Simulation summary

## Ag₄Cu₃Al (Pmm2), +1% biaxial strain in the (100) plane
r²SCAN results
mean atomic volume: 15.0 A^3/atom

## KYHf₂O₆ (Amm2)
MACE-MPA-0 (machine-learned potential) results
remark: without LO-TO splitting
highest-frequency Γ mode without LO–TO splitting: 776 cm-1

## MgZn₂S₂Te (Imm2)
r²SCAN+D3(BJ) results
hole conductivity effective mass (directional harmonic mean): 0.613 m_e

## LiBiSe₂ (P4mm)
GGA-PBEsol results
density ρ: 6.383 g/cm³
average nearest-neighbor distance: 2.686 Å
length of lattice vector a: 4.086 Å
c lattice constant: 5.826 Å
mean distance between the bismuth site and the 3 closest atoms: 2.821 Å

## KCaPbNbO₆ (F4̄3m)
revPBE results
theoretical E_gap: 1.91 eV

## AlB₅N₆ (R32), +1% biaxial strain in the (0001) plane
PBE+D3(BJ) results
length of lattice vector a: 4.572 Å
c lattice constant: 19.35 Å
density ρ: 2.348 g/cm³
average nearest-neighbor distance: 1.501 Å
shortest Al–neighbor distance in the first coordination shell: 1.747 Å
largest Al–ligand distance in the first coordination shell: 1.747 Å

## LiNa₂H₆ (P6̄2m)
RPBE+D3 results
density of states within about 0.2 eV of the Fermi energy: 0.252 states/eV per atom

## HfMoN₂ (P6̄m2)
AM05 results
density of states within about 0.2 eV of the Fermi energy: 0.278 states/eV per atom
average Fermi velocity: 2.399 10⁵ m/s

## rock-salt zirconium monocarbide
RPBE results
DOS at EF: 0.155 states/eV per atom
average Fermi velocity: 5.425 10⁵ m/s
polycrystalline shear modulus in the Voigt-Reuss-Hill approximation: 160.2 GPa
VRH-averaged elastic modulus E: 384.9 GPa
C11: 442.3 GPa
C12: 101.4 GPa
experimental value: shear modulus 162 GPa, Young's modulus 400 GPa (298 K), C11 472 GPa (cubic, single crystal, 298 K), C12 98.7 GPa (cubic, single crystal, 298 K)

## HfTaC₂ (P4/mmm)
r²SCAN results
mean atomic volume: 11.7 A^3/atom

## HfTaTi₂O₈ (Pmmm)
GGA-PBEsol results
net magnetization: 0.05 μ_B/atom

## Li₆CdCl₈ (Fm3̄m)
DFT-LDA results
density ρ: 2.855 g/cm³
average nearest-neighbor distance: 2.519 Å
length of lattice vector a: 10.06 Å
mean distance between the cadmium site and the 6 closest atoms: 2.565 Å

## chalcopyrite zinc tin arsenide, at 6 GPa
GGA-PBE results
min. optical phonon freq. at Γ (imag. as negative): 45.85 cm-1

## wurtzite boron phosphide
DFT-LDA results
longitudinal wave speed cL in a polycrystal: 11.38 km/s
polycrystalline transverse sound velocity: 7.358 km/s
Debye temperature from elastic constants: 1063 K
experimental value: BP (F-43m): Debye temperature 985 K

## Ag₃BrI₂ (P3̄m1)
GGA-PBEsol results
theoretical E_gap: 0.62 eV

## CuPt-ordered InAlP₂
revPBE results
electron effective mass m*: 0.33 m_e

## Mn6PbGe (P4/mmm)
revPBE results
remark: not the ground state
net magnetization: 1.76 μ_B/atom

## Re₂Mo₂S₇Se (P3m1)
PBE+D3(BJ) results
density ρ: 6.936 g/cm³
average nearest-neighbor distance: 2.405 Å
length of lattice vector a: 3.164 Å
c lattice constant: 23.97 Å
mean distance between the rhenium site and the 6 closest atoms: 2.397 Å

## Bi₂FeAlO₆ (C2/m)
LAK results
remark: doubtful
maximum local spin moment: 2.484 Bohr magnetons

## W4S7Se (P3m1), +0.8% biaxial strain in the (0001) plane
PET-OMat-S+D3(BJ) (machine-learned potential) results
strain-induced change in total energy: 1.884 meV atom⁻¹
average of the two in-plane principal stresses (tension taken as positive): 2.079 GPa

## Sr2PdO3 (Immm), +1% uniaxial strain along [001]
r²SCAN results
mean atomic volume: 15.2 A^3/atom
experimental value: unstrained Sr2PdO3 (Immm): volume 15.05 Å³/atom (diffraction)

## magnesium silicon nitride (MgSiN₂) (R3m), +3% biaxial strain in the (0001) plane
GGA-PBE results
remark: doubtful
low-frequency dielectric constant: 10.8
experimental value: unstrained MgSiN2 (Pna21): static permittivity 9.5 (powder)

## ScZnInO₄ (R3m), +2% biaxial strain in the (0001) plane
GGA-PBEsol results
out-of-plane strain normal to (0001): -1.783 %

## MgZn₃O₄ (P3m1), -1.2% biaxial strain in the (11-20) plane
rigid-ion Morse (force field) results
mean atomic volume: 11.6 A^3/atom

## TiTaGe₂Si₂ (F222)
r²SCAN+rVV10 results
density of states within about 0.2 eV of the Fermi energy: 0.268 states/eV per atom

## LaNiSi (I4₁md), -3% biaxial strain in the (001) plane
DFT-LDA results
out-of-plane strain normal to (001): 3.282 %

## MgSrO₄ (I422)
GGA-PBEsol results
hole conductivity effective mass (directional harmonic mean): 1.406 m_e

## Fe5Co4Pt (P4/mmm)
r²SCAN results
density of states within about 0.2 eV of the Fermi energy: 0.416 states/eV per atom
near-EF spin polarization: -40.52 %
maximum local spin moment: 3.140 Bohr magnetons

## 14H-silicon carbide, -2.4% biaxial strain in the (0001) plane
MEAM (force field) results
mean atomic volume: 10.0 A^3/atom
experimental value: unstrained SiC (P3m1): volume 10.35 Å³/atom (diffraction)

## lithium bromide (LiBr) (I4/mmm)
rev-vdW-DF2 results
mean atomic volume: 24.4 A^3/atom
experimental value: LiBr (Fm-3m): volume 20.81 Å³/atom (diffraction)

## La2PbSnS6 (P21/c), -2.4% uniaxial strain along [100]
GGA-PBEsol results
mean atomic volume: 24.3 A^3/atom

## NaTaSeS (P6̄m2)
MS2 results
remark: doubtful: it includes the strain energy of another functional's geometry
formation enthalpy: -1.12 eV per atom